Simulation summary

tetragonal SiS2 (I-42d, tetragonal) by AM05 -> volume per atom 22.2 Å3/atom; vs measured: volume = 21.34 Å³/atom (diffraction)
L12 Pt3Ti, P = 4 GPa by hybrid DFT (HSE06) -> volume per atom 14.7 Å3/atom; vs measured: Pt3Ti (Pm-3m) at ambient pressure: volume = 14.80 Å³/atom (diffraction)
SnCu5 (P2/m, monoclinic) by DFT (LDA) -> volume per atom 12.7 Å3/atom
β-HgCu2I4 (I-42m, tetragonal), uniaxial strain ε = -1.5% along [001] by DFT (LDA) -> volume per atom 30.9 Å3/atom; vs measured: unstrained HgCu2I4 (I-42m): volume = 32.45 Å³/atom (diffraction)
AlSc5N6 (Cmmm, orthorhombic) by DFT (r2SCAN) -> volume per atom 10.9 Å3/atom
AsInO3 (Pna2_1, orthorhombic) by MACE-MPA-0 (machine-learned potential) -> volume per atom 13.6 Å3/atom
Ga2Ag4La (I4/mmm, tetragonal) by hybrid DFT (HSE06) -> volume per atom 19.7 Å3/atom
ordered SnS0.4Se0.4Te0.2 (R3m, rhombohedral) by PET-OMat-S (machine-learned potential) -> volume per atom 27.5 Å3/atom
AlIn2P2As (I-4m2, tetragonal) by GFN1-xTB (tight binding) -> volume per atom 24.8 Å3/atom
ordered Ga0.5Al0.5P (R3m, rhombohedral), P = 4.5 GPa by WC -> volume per atom 19.6 Å3/atom
Ga2ScLa (P4/mmm, tetragonal), uniaxial strain ε = +0.5% along [001] by DFT-PBEsol -> volume per atom 21.7 Å3/atom
MgSn5 (P-62m) by OFR2 -> volume per atom 25.2 Å3/atom
AgLiS (F-43m, cubic) by HSEsol -> volume per atom 17.2 Å3/atom
La2Ag2O5 (C2/m) by hybrid DFT (HSE06) -> volume per atom 15.2 Å3/atom
V3Mn (P4/mmm) by mBEEF -> volume per atom 12.3 Å3/atom
Ru3Mo (P6_3/mmc, hexagonal) by DFT (r2SCAN) -> volume per atom 14.0 Å3/atom
Co2La2O3S2 (I4/mmm, tetragonal) by DFT-PBEsol (remark: not the ground state) -> volume per atom 14.9 Å3/atom
monoclinic HfO2 (P2_1/c, monoclinic), P = 4 GPa by PET-MAD-S 1.6 (machine-learned potential) -> volume per atom 11.3 Å3/atom; vs measured: HfO2 (P21/c) at ambient pressure: volume = 11.53 Å³/atom (diffraction)
TaBiO4 (Cm, monoclinic) by DFT (r2SCAN) -> volume per atom 15.3 Å3/atom; vs measured: TaBiO4 (Pnna): volume = 13.72 Å³/atom (diffraction)
Ag2TeI4 (I4/m, tetragonal), (100) plane strained biaxially by -1.6% by r²SCAN+D3(BJ)-ATM -> volume per atom 34.9 Å3/atom
Sr2PtH4 (I4/mmm), +1% biaxial strain in the (001) plane by hybrid DFT (HSE06) -> volume per atom 15.0 Å3/atom
Zn2TiGeO6 (R3) by WC -> volume per atom 10.0 Å3/atom
Na2PtI6 (R-3), -3% uniaxial strain along [11-20] by r²SCAN+D3(BJ) -> volume per atom 34.5 Å3/atom
Ce2N2Te (P-3m1, trigonal) by hybrid DFT (HSE06) -> volume per atom 19.8 Å3/atom